Calculated properties

In2GaAlSb4 (Pmm2) by PBEsol -> volume 32 Å3/atom
SiGe3O8 (P3) by MACE-MPA-0 (machine-learned potential) -> volume 18 Å3/atom
Y2TaNbO8 (P-1) by HSE06@PBE -> computed band gap Eg 4.3 eV
Ca6Ag6SbAsP4 (P-6) by r²SCAN+D3(BJ) -> mixing energy relative to Ca3Ag3AsP2 and Ca3Ag3SbP2 in the P-62m structure 4.282 meV per atom
β-indium monoselenide, atomically thin sheet, N = 2 layers by r²SCAN+D3(BJ) -> lowest zone-center optical phonon frequency (negative if imaginary) 11.26 cm^-1
(010)-oriented TiNbO4 surface (Cmmm), thickness t = 3.4 Å by CHGNet 0.3.0 (machine-learned potential) -> specific surface energy 0.8 J m⁻²
Mg2AsI (R3m), (11-20) surface, 8.8 Å film by HSE06@PBE -> ionization potential (IP) 5.6 eV
Al2NP (R3m), (11-20) surface, 3.4 Å film by PBE -> ionization potential (IP) 5.9 eV
Mo2S3Te, sheet by LDA -> ionization potential (IP) 5.5 eV
PbSbO2Br (I4mm) by HSE06@PBE -> computed lowest direct bandgap 3.095 eV; vs measured: PbSbO2Br (alloy, I4/mmm): band gap 2.67 eV (UV/Vis diffuse reflectance)
GeSi13 (R3m), V_{Si}[0] defect (site 6 of 13), 42-atom supercell, Si-rich conditions by PBE (remark: doubtful: it includes the strain energy of another functional's geometry) -> E_form 3.2 eV
In6TeS5, sheet by HSE06 (remark: doubtful) -> EA 4.0 eV
ZnSO4 (zinc sulfate) (I-4), (100) slab, thickness t = 10.0 Å by HSE06@PBE -> computed lowest direct bandgap 6.199 eV
(11-20)-oriented wurtzite mercury sulfide surface, thickness t = 8.3 Å by HSE06 -> computed band gap Eg 1.8 eV; vs measured: bulk HgS (red HgS, P3121): band gap 2.1 eV
Al2TeSe, atomically thin sheet by LAK (remark: doubtful) -> ionization potential (IP) 5.5 eV
(010)-oriented VWGe2Si2 surface (Cmmm), thickness t = 8.0 Å by PBE -> electronic DOS in a window of about ±0.2 eV centered on the Fermi energy 0.595 states/eV per atom